Simulation summary

With HSE06 hybrid DFT, we obtain for monoclinic TlAgPu2Cl8 (#10) a calculated band-gap energy of 3.39 eV. Calculations on monoclinic Hf2Ti4Ga3C3 (#15) with r2SCAN meta-GGA yield a calculated band-gap energy of 0.00 eV. With HSE06 hybrid DFT, we obtain for monoclinic CdSb2Se4 (#12) a calculated band-gap energy of 1.00 eV. With HSE06 hybrid DFT, we obtain for monoclinic La3AgO6 (#10) a calculated band-gap energy of 2.47 eV. Calculations on monoclinic SrGeSe3 (#14) with HSE06 hybrid DFT yield a calculated band-gap energy of 1.29 eV. Calculations on orthorhombic UBN (#63) with HSE06 hybrid DFT yield a calculated band-gap energy of 0.00 eV. In the lab, LiNb3O8 (P21/c) shows a band gap of 3.89 eV (powder, optical absorption edge). With HSE06 hybrid DFT, we obtain for monoclinic LiNb3O8 (#15) a calculated band-gap energy of 4.37 eV. Calculations on hexagonal LuGaO3 (#185) with GW (G₀W₀@r²SCAN) yield a calculated band-gap energy of 5.25 eV. Calculations on orthorhombic Tl2GeF4 (#42) with HSE06 hybrid DFT yield a calculated band-gap energy of 3.52 eV. Calculations on PbZrCl6 (C2/m) with HSE06 hybrid DFT yield a calculated band-gap energy of 4.06 eV. With r²SCAN+rVV10, we obtain for monoclinic K2ThPuSe4 (#10) a calculated band-gap energy of 0.00 eV. In the lab, ZrV2O7 (Pa-3) shows an optical gap of 2.05 eV (ceramic, 298 K, UV-vis absorption). With GW (G₀W₀@r²SCAN), we obtain for cubic ZrV2O7 (#205) a calculated band-gap energy of 4.65 eV. Calculations on C3H5AgOS2 (P21/c) with HSE06 hybrid DFT yield a calculated band-gap energy of 2.79 eV. Calculations on orthorhombic Ti2TaSi6 (#21) with r2SCAN meta-GGA yield a calculated band-gap energy of 0.00 eV. With GW (G₀W₀@HSE06), we obtain for monoclinic InAsTe3 (#11) a calculated band-gap energy of 0.12 eV. With r2SCAN meta-GGA, we obtain for cubic ye'elimite (Ca4Al6O12(SO4)) (I-43m) a calculated band-gap energy of 4.75 eV. With HSE06 hybrid DFT, we obtain for triclinic C10H15CuN3O4 (#2) a calculated band-gap energy of 3.34 eV. Calculations on NiFeGaO4 (Imma) with HSE06 hybrid DFT yield a calculated band-gap energy of 3.05 eV. With HSE06 hybrid DFT, we obtain for cubic NiGaCr4Se8 (#216) a calculated band-gap energy of 0.84 eV. With r2SCAN meta-GGA, we obtain for trigonal NbCrGaC (#164) a calculated band-gap energy of 0.00 eV. Calculations on Mn3Pd12Au (P4/mmm) with r2SCAN meta-GGA yield a calculated band-gap energy of 0.00 eV. Calculations on orthorhombic MnHfSe3 (#40) with HSE06 hybrid DFT yield a calculated band-gap energy of 1.52 eV. With HSE06 hybrid DFT, we obtain for tetragonal Ga2PoS4 (#87) a calculated band-gap energy of 2.53 eV. Calculations on orthorhombic SrCuZn2Al (#44) with r2SCAN meta-GGA yield a calculated band-gap energy of 0.00 eV.